Calculated properties

Compound & Symmetry & System & expt. & Functional & Remark & Result \\
\hline
NbTaV$_{2}$O$_{8}$ & Pm & (001) biaxial strain, ε = +1% & - & revPBE & - & net spin moment 0.33 μ_B/atom \\
karrooite (MgTi2O5) & Cmcm & +1.5% biaxial strain in the (001) plane & unstrained MgTi2O5 (Cmcm): volume 11.37 Å³/atom (diffraction) & PBE & - & mean atomic volume 11.9 Å3/atom \\
SrBi2 & Cmcm & on the lattice of CaBi2 & - & r²SCAN & - & mean nearest-neighbour distance 3.259 Å; average of the 12 shortest interatomic distances from the Sr site 3.590 Å \\
NbTa & R-3m & - & - & PW91 & - & N(E) within ~0.2 eV of E$_{F}$ 1.399 states/eV per atom \\
Ti$_{6}$IrPd & P-6m2 & - & - & SevenNet-l3i5 (machine-learned potential) & - & C$_{11}$ 140.3 GPa; C$_{12}$ 153.0 GPa; C$_{13}$ 129.0 GPa; C$_{33}$ 174.7 GPa; C$_{44}$ -1.59 GPa \\
NiAl (nickel monoaluminide) & P4/mmm & constrained to the TiAl lattice & NiAl (Pm-3m): shear modulus 70 GPa (single crystal, aggregate average of measured single-crystal constants); unstrained NiAl (B2, Pm-3m): Young's modulus 206 GPa & PBE & - & N(E) within ~0.2 eV of E$_{F}$ 0.680 states/eV per atom; mean carrier speed at the Fermi energy 4.371 10⁵ m/s; VRH shear modulus G 22.02 GPa; polycrystalline Young's modulus (Hill) 52.38 GPa; C$_{11}$ 116.4 GPa; C$_{12}$ -1.60 GPa \\
hcp scandium & P6$_{3}$/mmc & (10-10) plane strained biaxially by +2.25%, remaining dimensions unchanged & - & TPSS & - & N(E) within ~0.2 eV of E$_{F}$ 2.129 states/eV per atom; mean carrier speed at the Fermi energy 2.149 10⁵ m/s \\
Ge$_{2}$BiSbTe$_{5}$ & R3m & +1.5% [11-20]/[0001] shear strain & - & rev-vdW-DF2 & - & mean nearest-neighbour distance 2.971 Å; smallest first-neighbour distance of tellurium 2.838 Å; longest center-to-vertex distance in the Te coordination polyhedron 3.264 Å \\
ZrPtS2Se2 & P2/m & - & - & PBE+D3(BJ) & - & lowest zone-center optical phonon frequency (negative if imaginary) -123.9 cm-1 \\
NiCoAl$_{2}$ & P4/mmm & - & - & SevenNet-l3i5 (machine-learned potential) & - & mean atomic volume 11.9 Å3/atom \\
ZrTi$_{7}$N$_{4}$ & Cm & (001) plane strained biaxially by +2%, remaining dimensions unchanged & - & PBEsol & - & mean nearest-neighbour distance 2.093 Å; smallest first-neighbour distance of zirconium 2.202 Å; longest center-to-vertex distance in the Zr coordination polyhedron 2.209 Å \\
ZrN (zirconium mononitride) & P6$_{3}$/mmc & (0001) biaxial strain, ε = -1.5% & - & PBE & - & N(E) within ~0.2 eV of E$_{F}$ 0.289 states/eV per atom; strain energy E$_{s}$ 10.02 meV/atom; direction-averaged in-plane stress σ$_{ip}$ (positive for tension) -8.711 GPa \\
Zr4CN3 & R-3m & -0.75% biaxial strain in the (10-10) plane & - & PBEsol & - & N(E) within ~0.2 eV of E$_{F}$ 0.295 states/eV per atom; strain energy E$_{s}$ 2.211 meV/atom; direction-averaged in-plane stress σ$_{ip}$ (positive for tension) -3.926 GPa \\
β-HGaO$_{2}$ & - & - & HGaO2 (Pnma): volume 8.22 Å³/atom (293 K, diffraction) & MACE-MPA-0 (machine-learned potential) & - & mean atomic volume 8.2 Å3/atom \\
rocksalt rubidium chloride & - & - & band gap 8.3 eV & HSE06 & - & calculated energy gap 6.39 eV \\
Sc$_{2}$O$_{3}$ (scandium(III) oxide) & Pbcn & - & - & r²SCAN & - & electron effective mass m* 1.42 mₑ \\
cubic nickel diarsenide & - & - & - & r²SCAN & - & N(E) within ~0.4 eV of E$_{F}$ 0.248 states/eV per atom \\
In$_{2}$Al$_{4}$NAs$_{5}$ & P3m1 & - & - & PET-MAD-S 1.6 (machine-learned potential) & - & C$_{44}$ 30.26 GPa \\
InGaSe2Te & R3m & - & - & PET-MAD-S 1.6 (machine-learned potential) & doubtful: it includes the strain energy of another functional's geometry & E$_{f}$ -0.46 eV per atom \\
α-BiB3O6 & C2 & - & electronic permittivity 2.9 (monoclinic, single crystal, along b, 300 K, polarized IR reflectivity), refractive index 1.9518 (at 589 nm, greatest principal value) & r²SCAN & - & lowest zone-center optical phonon frequency (negative if imaginary) 133.7 cm-1; mean high-frequency relative permittivity 3.310; orientationally averaged refractive index in the long-wavelength limit 1.819 \\
SnCSi$_{6}$ & P-42m & - & - & SevenNet-l3i5 (machine-learned potential) & - & mean atomic volume 19.0 Å3/atom \\
Sr2ScVO6 & P21/c & - & - & PBE+U & - & largest atomic spin magnetic moment 0.000 μB \\
Ti$_{3}$MoSi$_{3}$Ge & Pm & uniaxial strain ε = -2% along [100] & - & r²SCAN & - & longest center-to-vertex distance in the Ge coordination polyhedron 2.898 Å; average transverse strain 0.455 % \\
M'-dysprosium tantalate & - & uniaxial strain ε = -3% along [010] & - & r2SCANh & not the ground state & largest atomic spin magnetic moment 4.939 μB \\